Calculated properties

Task: estimate the SCAN result for pyrite-type HAlO2.
Answer: mean electron mass 0.38 electron masses

Task: estimate the rSCAN result for ZrS2 (I41/amd) (remark: doubtful: it includes the strain energy of another functional's geometry).
Answer: energy relative to the P42/nmc structure -129.4 meV/atom

Q: What does GFN1-xTB (tight binding) give for NbReMo2Se8 (Imm2) (remark: doubtful: it relaxed to a cell whose proportions differ from the given one's by over 8%)?
A: The hole mass (harmonic mean over directions) is 0.308 m_e, the shear modulus (Hill average) is 24.72 GPa, the Young's modulus (Hill average) is 63.46 GPa and the Poisson's ratio (Hill average) is 0.284.

Q: What does DFT (PBEsol) give for rhombohedral Be3Cd2Zn2S7 (R3m, No. 160)?
A: The mean electron mass is 0.26 electron masses.

Q: What does MACE-MPA-0 (machine-learned potential) give for orthorhombic Sr2ZrNbO6 (Pmm2, No. 25)?
A: The lowest optical phonon at the zone centre (negative if imaginary) is -49.99 cm⁻¹.

Q: What does r2SCAN meta-GGA give for SrHfSb2S2 (P4mm)?
A: The volume is 24.4 Å³ per atom.

Q: What does r²SCAN+D3(BJ) give for monoclinic Hf2TiS6 (C2/m, No. 12) (-1% isotropic strain within the (001) plane)?
A: The calculated band gap is 0.71 eV.

Task: estimate the DFT (PBE) result for LiCu3In2 (P-3m1).
Answer: density 6.300 g/cm³, mean distance to the nearest neighbour 2.548 Å, lattice constant a 4.235 Å, lattice constant c 14.50 Å and mean distance from the In site to its 6 nearest neighbours 2.736 Å

Task: estimate the r2SCAN meta-GGA result for trigonal SnGe4C (P3m1, No. 156).
Answer: energy of formation 0.54 eV per atom

Task: estimate the DFT (PBEsol) result for AuIn4 (C2/m) (+1.6% uniaxial strain along [010], other dimensions held).
Answer: mean distance to the nearest neighbour 2.941 Å, shortest distance from Au to its first shell of neighbours 2.805 Å and longest distance from Au to its first shell of neighbours 2.810 Å

Q: What does optB88-vdW give for trigonal HfSSe (P3m1, No. 156)?
A: The volume is 24.0 Å³ per atom.

Q: What does DFT (PBE) give for cubic CsHgCl3 (uniaxial strain ∥ [110]: +1.5%)?
A: The volume is 31.7 Å³ per atom.
As measured, unstrained CsHgCl3 (Pm-3m) has a volume of 32.20 Å³/atom (diffraction).

Q: What does rev-vdW-DF2 give for WMoTa2S8 (P3m1) (at 1 GPa)?
A: The volume is 18.2 Å³ per atom.

Q: What does PBE+D3(BJ) give for monoclinic ordered WS0.25Se1.75 (Pm, No. 6) (-1% isotropic strain within the (001) plane)?
A: The hole mass (harmonic mean over directions) is 0.873 m_e, the energy relative to the unstrained cell is 3.101 meV/atom and the mean in-plane stress, positive in tension is -2.501 GPa.

Q: What does DFT (PBE) give for trigonal Co2Pd (P-3m1, No. 164) (uniaxial strain ∥ [0001]: -1.5%)?
A: The density of states within about 0.2 eV of the Fermi level is 0.899 states/eV per atom, the mean Fermi velocity is 3.613 10⁵ m/s, the spin polarisation near the Fermi level is -64.06 %, the largest spin moment on one atom is 1.800 μB, the energy relative to the unstrained cell is 2.796 meV/atom and the uniaxial stress, positive in tension is -4.529 GPa.

Task: estimate the PET-OMAD-S (machine-learned potential) result for HfO2 (P42/nmc).
Answer: elastic constant C44 28.42 GPa and Poisson's ratio (Hill average) 0.324
Experiment gives HfO2 (phase not stated) a Poisson's ratio of 0.2.

Task: estimate the r2SCAN meta-GGA result for monoclinic RbAlVO4 (Cm, No. 8).
Answer: net moment 0.00 μB per atom

Q: What does GFN1-xTB (tight binding) give for Pt (Fm-3m) (-1.2% biaxial strain in the (111) plane)?
A: The volume is 17.4 Å³ per atom.
When unstrained Pt (Fm-3m) is measured, the volume is 15.09 Å³/atom (diffraction).

Q: What does rev-vdW-DF2 give for monoclinic AlP2N3 (C2/m, No. 12)?
A: The density is 2.960 g/cm³, the mean distance to the nearest neighbour is 1.719 Å, the lattice constant a is 13.68 Å, the lattice constant b is 3.171 Å, the lattice constant c is 8.012 Å and the β of the conventional cell is 122.2 °.

Task: estimate the DFT (PBE) result for monoclinic RbGeBrI2 (Cm, No. 8).
Answer: calculated smallest direct gap 1.487 eV

Q: What does r2SCAN meta-GGA give for hexagonal Ti2Ta3NbN6 (P-6m2, No. 187)?
A: The calculated band gap is 0.00 eV.

Q: What does DFT (PBEsol) give for hexagonal TiCo6Ge6 (P6/mmm, No. 191)?
A: The density of states within about 0.4 eV of the Fermi level is 0.776 states/eV per atom.

Q: What does PBE+D3(BJ) give for orthorhombic NbW3Se8 (Pmm2, No. 25)?
A: The volume is 20.1 Å³ per atom.

Task: estimate the r2SCAN meta-GGA result for tetragonal Ca2CoAg (P4/mmm, No. 123).
Answer: calculated band gap 0.00 eV